Computed values

GGA-PBEsol run on Mo3Ru6Co (space group P3m1), -1.5% biaxial strain in the (0001) plane finished: lattice constant a = 2.669 Å, lattice constant c = 21.78 Å, density = 11.78 g/cm³, mean distance to the nearest neighbour = 2.612 Å, shortest distance from Co to its first shell of neighbours = 2.518 Å, longest distance from Co to its first shell of neighbours = 2.669 Å
GGA-PBE run on dihafnium sulfide (Hf2S) (space group P6_3/mmc), under 8 GPa pressure finished: lattice constant a = 3.311 Å, lattice constant c = 11.65 Å, density = 11.68 g/cm³, mean distance to the nearest neighbour = 2.585 Å, shortest distance from Hf to its first shell of neighbours = 2.585 Å, longest distance from Hf to its first shell of neighbours = 2.585 Å [experiment: Hf2S (P63/mmc) at ambient pressure: a = 3.377, c = 11.851 Å (powder, X-ray diffraction), density = 11 g/cm³ (x-ray)]
GGA-PBE run on Ag3Na3K2Se4 (space group Cm), +1% isotropic strain within the (001) plane finished: lattice constant a = 17.81 Å, lattice constant b = 4.685 Å, lattice constant c = 9.756 Å, density = 3.710 g/cm³, mean distance to the nearest neighbour = 2.783 Å, shortest distance from Se to its first shell of neighbours = 2.482 Å
GGA-PBEsol run on HgCd5Se3Te3 (space group Cm), under uniaxial strain of -0.5% in the [100] direction finished: lattice constant a = 7.678 Å, lattice constant b = 13.40 Å, lattice constant c = 7.716 Å, density = 6.122 g/cm³, mean distance to the nearest neighbour = 2.680 Å, shortest distance from Te to its first shell of neighbours = 2.773 Å
r²SCAN run on InSc2N3 (space group C2/m), C2/m-ordered, unlike-pair fraction 50% finished: lattice constant a = 16.72 Å, lattice constant b = 3.231 Å, lattice constant c = 5.594 Å, density = 5.745 g/cm³, mean distance to the nearest neighbour = 2.252 Å, β of the conventional cell = 109.2 °
GGA-PBEsol run on CoNi2GeSi2 (space group Pm) finished: lattice constant a = 4.728 Å, lattice constant b = 3.203 Å, lattice constant c = 9.249 Å, density = 7.236 g/cm³, mean distance to the nearest neighbour = 2.329 Å, β of the conventional cell = 90.02 °
GGA-PBE run on 15R-SiC (space group R3m) finished: lattice constant a = 3.095 Å, lattice constant c = 37.97 Å, density = 3.171 g/cm³, mean distance to the nearest neighbour = 1.895 Å [experiment: a = 3.08, c = 37.7 Å (15-layer polytype), density = 3.21 g/cm³ (15R)]
GGA-PBEsol run on K2NiF4-type dicalcium germanate finished: lattice constant a = 3.740 Å, lattice constant c = 11.64 Å, density = 4.422 g/cm³, mean distance to the nearest neighbour = 1.980 Å, shortest distance from O to its first shell of neighbours = 1.870 Å, longest distance from O to its first shell of neighbours = 1.891 Å [experiment: a = 3.7, c = 11.88 Å (K2NiF4 type, 298 K, X-ray powder diffraction), density = 4.42 g/cm³ (K2NiF4 type, 298 K, X-ray density, X-ray powder diffraction)]
r²SCAN run on ordered Hf0.6Zr0.4S2, two-dimensional (2D) nanosheet finished: lattice constant a = 3.660 Å, lattice constant b = 31.69 Å, mean distance to the nearest neighbour = 2.546 Å, height between the outermost atoms = 2.892 Å, shortest distance from Hf to its first shell of neighbours = 2.539 Å, longest distance from Hf to its first shell of neighbours = 2.545 Å
GGA-PBE run on Ni3IrGe2Si2 (space group Pm), +1% isotropic strain within the (001) plane finished: lattice constant a = 5.400 Å, lattice constant b = 3.474 Å, lattice constant c = 5.862 Å, density = 8.604 g/cm³, mean distance to the nearest neighbour = 2.351 Å, shortest distance from Si to its first shell of neighbours = 2.301 Å
GGA-PBEsol run on In2Ga2As3Sb (space group R3m), +1.5% uniaxial strain along [0001] finished: lattice constant a = 4.212 Å, lattice constant c = 42.37 Å, density = 5.477 g/cm³, mean distance to the nearest neighbour = 2.557 Å, shortest distance from As to its first shell of neighbours = 2.480 Å, longest distance from As to its first shell of neighbours = 2.634 Å
GGA-PBE run on ordered Hf0.4Zr0.6C (space group R-3m), +0.5% isotropic strain within the (10-10) plane finished: lattice constant a = 3.311 Å, lattice constant c = 40.78 Å, density = 8.855 g/cm³, mean distance to the nearest neighbour = 2.340 Å, shortest distance from Hf to its first shell of neighbours = 2.329 Å, longest distance from Hf to its first shell of neighbours = 2.342 Å
GGA-PBE run on ordered In0.5Ga1.5O3 (space group Cm), +2.4% isotropic strain within the (100) plane finished: lattice constant a = 12.12 Å, lattice constant b = 3.240 Å, lattice constant c = 6.295 Å, density = 5.861 g/cm³, mean distance to the nearest neighbour = 1.936 Å, shortest distance from O to its first shell of neighbours = 1.854 Å
rev-vdW-DF2 run on ordered W0.5Mo0.5Se0.5S0.5Te (space group P3m1), +4.5% isotropic strain within the (0001) plane finished: lattice constant a = 3.534 Å, lattice constant c = 26.10 Å, density = 7.600 g/cm³, mean distance to the nearest neighbour = 2.606 Å, shortest distance from Mo to its first shell of neighbours = 2.484 Å, longest distance from Mo to its first shell of neighbours = 2.751 Å
GGA-PBEsol run on ordered Hf0.5Zr0.5O2 (space group Cmmm) finished: lattice constant a = 6.827 Å, lattice constant b = 6.842 Å, lattice constant c = 3.220 Å, density = 7.368 g/cm³, mean distance to the nearest neighbour = 2.080 Å, shortest distance from Hf to its first shell of neighbours = 2.074 Å
GGA-PBE run on V4CoP (space group P4/mcc) finished: lattice constant a = 5.687 Å, lattice constant c = 4.712 Å
GGA-PBEsol run on ordered Ga2.5Al2.5C3As (space group P3m1), -0.5% isotropic strain within the (0001) plane finished: lattice constant a = 3.470 Å, lattice constant c = 24.22 Å, density = 4.637 g/cm³, mean distance to the nearest neighbour = 2.072 Å, shortest distance from Ga to its first shell of neighbours = 1.985 Å, longest distance from Ga to its first shell of neighbours = 2.399 Å
PBE+D3(BJ) run on CaCdBr4 (space group P2/m), -1.5% uniaxial strain along [001] finished: lattice constant a = 6.334 Å, lattice constant b = 4.115 Å, lattice constant c = 6.965 Å, density = 4.320 g/cm³, mean distance to the nearest neighbour = 2.819 Å, shortest distance from Ca to its first shell of neighbours = 2.877 Å
PBE+U run on NiIrCa3O7 (space group I4mm) finished: lattice constant a = 3.788 Å, lattice constant c = 20.89 Å
GGA-PBE run on manganese(IV) oxide (MnO2) (space group P4_2nm), +1% isotropic strain within the (001) plane finished: lattice constant a = 4.483 Å, lattice constant c = 2.849 Å, density = 5.043 g/cm³, mean distance to the nearest neighbour = 1.872 Å, shortest distance from Mn to its first shell of neighbours = 1.872 Å, longest distance from Mn to its first shell of neighbours = 1.935 Å [experiment: unstrained MnO2 (phase not stated): density = 5.03 g/cm³ (synthetic)]
PBE+D3(BJ) run on BiTeCl (space group P63mc), +1.5% biaxial strain in the (0001) plane finished: lattice constant a = 4.307 Å, lattice constant c = 12.23 Å, density = 6.286 g/cm³, mean distance to the nearest neighbour = 2.999 Å, shortest distance from Cl to its first shell of neighbours = 2.983 Å, longest distance from Cl to its first shell of neighbours = 2.983 Å [experiment: unstrained BiTeCl (P63mc): a = 4.241 Å]
r²SCAN run on InSnTe2 (space group P4/mmm), -0.5% biaxial strain in the (001) plane finished: lattice constant a = 4.443 Å, lattice constant c = 6.313 Å, density = 6.512 g/cm³, mean distance to the nearest neighbour = 3.142 Å, shortest distance from Te to its first shell of neighbours = 3.142 Å, longest distance from Te to its first shell of neighbours = 3.157 Å
GGA-PBEsol run on Zr2LaKO6 (space group Pmm2) finished: lattice constant a = 4.084 Å, lattice constant b = 8.282 Å, lattice constant c = 4.122 Å, density = 5.436 g/cm³, mean distance to the nearest neighbour = 2.174 Å, shortest distance from K to its first shell of neighbours = 2.854 Å
GGA-PBEsol run on ordered Ta3Ge0.5Si0.5 (space group Pm-3) finished: lattice constant a = 5.091 Å, density = 14.93 g/cm³, mean distance to the nearest neighbour = 2.602 Å, shortest distance from Ge to its first shell of neighbours = 2.851 Å, longest distance from Ge to its first shell of neighbours = 2.851 Å
GGA-PBEsol run on MnTiSi2 (space group P2_1) finished: lattice constant a = 4.644 Å, lattice constant b = 4.761 Å, lattice constant c = 4.660 Å, density = 5.128 g/cm³, mean distance to the nearest neighbour = 2.362 Å, β of the conventional cell = 92.42 °
r²SCAN+D3(BJ) run on W4Se7Te (space group Pm), +0.8% biaxial strain in the (001) plane finished: lattice constant a = 5.804 Å, lattice constant b = 3.354 Å, lattice constant c = 13.22 Å, density = 9.133 g/cm³, mean distance to the nearest neighbour = 2.551 Å, shortest distance from Te to its first shell of neighbours = 2.707 Å
GGA-PBEsol run on CsLuC2O6 (space group C2/c), at 5 GPa finished: lattice constant a = 8.796 Å, lattice constant b = 8.941 Å, lattice constant c = 6.873 Å, density = 5.586 g/cm³, mean distance to the nearest neighbour = 1.534 Å, shortest distance from O to its first shell of neighbours = 1.269 Å
PBE+U run on Al6Zn2GdMg4 (space group Immm) finished: lattice constant a = 5.909 Å, lattice constant b = 9.014 Å, lattice constant c = 9.675 Å
r²SCAN run on melilite-type ZnBa2Ge2O7 finished: lattice constant a = 8.372 Å, lattice constant c = 5.573 Å, density = 5.079 g/cm³, mean distance to the nearest neighbour = 1.924 Å
PBE+D3(BJ) run on ZrWMo2S8 (space group Pmm2) finished: lattice constant a = 3.228 Å, lattice constant b = 11.99 Å, lattice constant c = 5.636 Å, density = 5.508 g/cm³, mean distance to the nearest neighbour = 2.424 Å, shortest distance from S to its first shell of neighbours = 2.404 Å
GGA-PBE run on NiAs-type molybdenum mononitride (space group P6_3/mmc) finished: lattice constant a = 2.858 Å, lattice constant c = 5.696 Å, density = 9.062 g/cm³, mean distance to the nearest neighbour = 2.180 Å, shortest distance from Mo to its first shell of neighbours = 2.180 Å, longest distance from Mo to its first shell of neighbours = 2.180 Å [experiment: MoN (hexagonal): density = 9.18 g/cm³ (theoretical (full) density)]
r²SCAN+D3(BJ) run on ReNbS2Se2 (space group P-6m2) finished: lattice constant a = 3.341 Å, lattice constant c = 12.08 Å, density = 7.125 g/cm³, mean distance to the nearest neighbour = 2.489 Å